gillespite-type SrCrSi4O10 / vdW-DF-cx (remark: doubtful: it includes the strain energy of another functional's geometry) / formation energy per atom: -2.70 eV atom⁻¹
InGaWO6 in P-31c, -1% uniaxial strain along [0001] / HSE06 / computed minimum direct band gap: 4.282 eV / strain energy per atom: 0.672 meV atom⁻¹ / σ (uniaxial, tension positive): -1.656 GPa
Cs3TeO3F3 in R3 / r²SCAN / formation energy per atom: -2.18 eV atom⁻¹
CaHgAs (calcium mercury arsenide) in #12 / OFR2 (remark: doubtful) / computed minimum direct band gap: 0.733 eV
intermetallic Sc2PdCu2 in #139 / SOGGA / DOS within ~0.2 eV of E_F: 0.458 states/eV per atom
La2TaNbO8 (lanthanum tantalum niobium oxide) in #2 / PBEsol / formation energy per atom: -3.30 eV atom⁻¹
SrBaHfVO6 in #216 / r²SCAN / formation energy per atom: -3.36 eV atom⁻¹
W2CoNiSi2 (tungsten cobalt nickel silicide) in #166 / PBEsol+DMFT / maximum dynamically screened moment of a d shell in the paramagnetic state: 0.124 Bohr magnetons / largest instantaneous d-shell magnetic moment: 1.366 Bohr magnetons / quasiparticle mass renormalisation: 1.121
RbKNaCuF6 in #216 / r²SCAN / volume: 14.1 Å³/atom
Na2HgMnCl6 (sodium mercury manganese chloride) in #146 / r²SCAN (remark: doubtful) / hole conductivity effective mass (directional harmonic mean): 1.214 m_e
Ti2Fe2Co2AlGa in P-4m2 / HSEsol / computed band gap: 1.14 eV
NaPbCoH6 in F-43m / HSE06 / computed band gap: 2.76 eV
Ti15Al6Bi2As in Fmmm / PBEsol / elastic-constant Debye temperature T_D: 441.8 K
HgSnAs2 (mercury tin arsenide) in #25 / SevenNet-0 (machine-learned potential) / ΔE vs. I-42d order: 1.492 meV atom⁻¹
Rb2LiAuH6 in I4/mmm, -0.5% uniaxial strain along [100] / RS-DDH / computed band gap: 4.42 eV
Rb2K2Zn2SnSi in #38 / MACE-MPA-0 (machine-learned potential) / softest optical mode frequency at q = 0 (negative if unstable): 40.23 1/cm
InGa3AsPSb2 in #24 / evGW0@r²SCAN / computed minimum direct band gap: 0.775 eV
Ruddlesden-Popper distrontium titanate in #139, +1.5% biaxial strain parallel to (001) / PBEsol (remark: without LO-TO splitting) / maximum zone-center phonon frequency (no LO-TO splitting): 570 1/cm; vs measured: unstrained Sr2TiO4 (I4/mmm): highest zone-centre phonon 578 cm⁻¹ (powder, Raman)
Hf5W4 in I4/mmm / BEEF-vdW (remark: doubtful: it includes the strain energy of another functional's geometry) / formation energy per atom: 0.09 eV atom⁻¹
LiSr2AgP2 (lithium strontium silver phosphide) in #38 / PBEsol / hole conductivity effective mass (directional harmonic mean): 0.197 m_e / ΔE vs. P-6m2 order: 0.765 meV atom⁻¹
Hf3VC3N in R3m / WC / DOS within ~0.2 eV of E_F: 0.217 states/eV per atom
LaScAg2Cd2As4 in #156, same cell size and shape as LaScAg2Cd2P4 / r²SCAN / electron band mass: 0.44 m_e
NaBaLaBr6 (sodium barium lanthanum bromide) in #143 / r²SCAN (remark: doubtful) / hole conductivity effective mass (directional harmonic mean): 0.913 m_e
intermetallic Ru4NiRh3Co6 in #6 / r²SCAN / computed band gap: 0.00 eV
Sr2Pd3CuBi4 in P-4m2, -1.6% uniaxial strain along [100] / HISS / DOS within ~0.2 eV of E_F: 0.382 states/eV per atom / σ (uniaxial, tension positive): -0.524 GPa
Mg2SSe in #69 / rVV10 / computed band gap: 2.02 eV
HfZr2PtSe8 in P1 / rev-vdW-DF2 / ΔE vs. P2/m order: 12.94 meV atom⁻¹
HfPtSi (hafnium platinum silicide) in #189 / PBEsol (remark: without LO-TO splitting) / maximum zone-center phonon frequency (no LO-TO splitting): 382 1/cm
Ce4IrSeS2 in P2/m / v2-sregTM / magnetic moment per atom: 0.43 μB per atom
C6H10Cl4N4Pt in #2, P = 2 GPa / r²SCAN+rVV10 / electron band mass: 2.64 m_e
Mn2Fe3In4 in P-3m1, at 12 GPa / HSE06 / computed band gap: 0.00 eV
Ba2SrSb2 (barium strontium antimonide) in #164 / PBEsol / formation energy per atom: -1.01 eV atom⁻¹